According to DFT-r2SCAN, LaInSb in I41md (at 2 GPa) has a DOS within ~0.2 eV of EF of 0.345 states/eV per atom.

As measured, NiCl2 (R-3m) at ambient pressure has a volume of 20.31 Å³/atom (diffraction). According to PET-OMat-S+D3(BJ) (machine-learned potential), CdCl2-type NiCl2 (under 3 GPa) has a mean atomic volume of 17.7 A^3/atom.

At the DFT-HSE06 level, a sheet of In3GaTe4 (-1.5% biaxial strain in its plane) shows an IP of 5.92 eV.

At the rev-vdW-DF2 level, B1 CsH shows a polycrystalline shear modulus in the Voigt-Reuss-Hill approximation of 7.78 GPa, a polycrystalline Young's modulus (Hill) of 18.59 GPa, a single-crystal elastic constant C11 of 26.82 GPa, a single-crystal elastic constant C12 of 1.81 GPa and a single-crystal elastic constant C44 of 5.60 GPa.

According to MACE-MPA-0 (machine-learned potential), TiTaC2 in Pmmn has a min. optical phonon freq. at Γ (imag. as negative) of 121.7 cm^-1.

According to DFT (LDA), MnFe5 in P-3m1 (biaxial ε∥ = +1.5%, (0001) plane) has a DOS within ~0.2 eV of EF of 1.248 states/eV per atom, a spin polarization near EF of 48.41 % and a largest atomic spin magnetic moment of 2.069 Bohr magnetons.

At the DFT (LDA) level, MgZn2O3 in Cm (Cm ordering, 50% unlike pairs) shows a mean atomic volume of 11.4 A^3/atom.

According to RPBE, Pb4SnSe5 in I4/mmm has a theoretical smallest direct gap of 0.210 eV.